Computed values

MgPt2Zn in P4/mmm by r2SCAN → net magnetization 0.00 μ_B/atom
Cu2HfI6 in P-3, (2-1-11) surface by rev-vdW-DF2 (remark: perhaps lowered by a distortion) → surface energy per unit area 0.14 J/m²
Pd overlayer on Ru(0001) at a temperature of 90 °C by RPBE energies in a Boltzmann average over cells with 0 to 3 CO → fractional surface coverage (θ) of CO 0.25 ML
RuAsSe in #14 by r2SCAN → ρ 7.92 g/cm³, ΔE vs. competing phases -57 meV atom⁻¹, crystal binding energy relative to isolated atoms 4.44 eV/atom [experiment: density = 8.11 g/cm³ (arsenopyrite type, 298 K, X-ray density)]
AlRuAc2 in #59, (001) surface by r2SCAN+rVV10 → surface energy per unit area 0.65 J/m²
ZnCuTe2 in #122, (103) surface by PBE → surface energy per unit area 0.31 J/m²
BAs, doped with 10^18.2 cm⁻³ Be, grown at 825 °C with anion share 1 and 10^−3.5 bar of hydrogen, annealed at 575 °C by VASP (PBEsol) → log10 of the p-type carrier density in 1/cm³ 18.06, acceptor binding energy 0.0454 eV, dopant supersaturation -0.568 eV
spinel cadmium thioaluminate in #227 by r2SCAN+rVV10 → net magnetization 0.00 μ_B/atom
TaHf in #67, (001) surface by r2SCAN+rVV10 → surface energy per unit area 2.00 J/m²
Zn in P-3m1 by PBEsol → ΔEf 0.01 eV/atom
delafossite copper gallium oxide in #166 by HSE06 → calculated band gap Eg 2.50 eV [experiment: band gap = 2.55 eV (powder, optical absorption)]
CdCl2 (cadmium(II) chloride) in #12, (20-1) surface, against: Si by HSE06, with the vacuum from r2SCAN+rVV10 → HSE06 depth of the valence band maximum below the vacuum level 8.73 eV, electron affinity χ calculated with HSE06 4.32 eV
PtBa2H6 in #139 by r2SCAN → ρ 5.90 g/cm³, ΔE vs. competing phases 81 meV atom⁻¹, crystal binding energy relative to isolated atoms 3.23 eV/atom
Ni2ScLa2 in #148 by r2SCAN → atomic volume 23.2 A^3/atom
LiBiO3 in R3c by r2SCAN → ρ 7.58 g/cm³, ΔE vs. competing phases 9 meV atom⁻¹, crystal binding energy relative to isolated atoms 3.81 eV/atom
Si: the Si(001) surface with 2 C and 1 O added, structure bc565f by our DFT code (PBEsol) → energy relative to the initial configuration -2.48 eV
LaCu in Pnma, (101) surface by r2SCAN → E_vac − EF 2.36 eV
Pt3La in #221, (111) surface by PBE → E_vac − EF 3.83 eV
IrHo3 in #62, (021) surface by r2SCAN (remark: perhaps lowered by a distortion) → surface energy per unit area 1.16 J/m²
AuCa2Si in #38 by r2SCAN → ρ 4.99 g/cm³, ΔE vs. competing phases 82 meV atom⁻¹, crystal binding energy relative to isolated atoms 3.71 eV/atom, total DOS at the Fermi energy 0.50 per eV per atom
Pd2Li3H3 in #139 by r2SCAN → ρ 4.97 g/cm³, ΔE vs. competing phases 17 meV atom⁻¹, crystal binding energy relative to isolated atoms 2.92 eV/atom, total DOS at the Fermi energy 0.13 per eV per atom
rhodium on ruthenium (0001) at 220 °C under an applied strain of +1.5% by RPBE → d-band center -1.78 eV, lowest ΔE for place exchange with the second layer 0.45 eV, ΔE for CO adsorption -1.54 eV
ordered Rb0.5K0.5SiH3 in #166 by an estimate of the light of Eu²⁺ (r2SCAN+U ΔSCF and a learned potential's force constants for a structure that it relaxed and DFT didn't) → estimated Stokes shift of the Eu²⁺ emission 0.51 eV, estimated FWHM of the Eu²⁺ emission band at 300 K 300 meV
+0.5%-strained, O-bridged dimer structure HS–Si–O–Si–CN by PBE → strain and steric energy 0.46 eV per dimer, ionisation energy 6.83 eV
InHfAu2 in #225, (111) surface, another cut of the same face by PBE → surface energy per unit area 0.90 J/m²
barium defect in Al18Ga18N36 by HSE06 momentum matrix elements and transition energies → radiative capture coefficient for electrons 0.198 10⁻¹³ cm³/s
ThEuN2 in #166 by r2SCAN → ΔEf -1.62 eV/atom
HfO2: polar orthorhombic HfO2 with 1 Sr and 2 H added, and 1 Hf and 1 O removed, in charge state +1, structure 42a3af by our DFT code (PBEsol) → energy relative to the initial configuration -0.37 eV
Lu2AcCu3Si3 in P-6m2 by r2SCAN → ΔEf -0.66 eV/atom
Sn2Ir4Zr4Sb2O in #35, spin polarization neglected by r2SCAN → atomic volume 20.1 A^3/atom
Cu2BaTe2 in #139 by r2SCAN+rVV10 → ρ 6.81 g/cm³, ΔE vs. competing phases 66 meV atom⁻¹, crystal binding energy relative to isolated atoms 3.92 eV/atom
GaCd2BiO6 in #146 by r2SCAN → net magnetization 0.00 μ_B/atom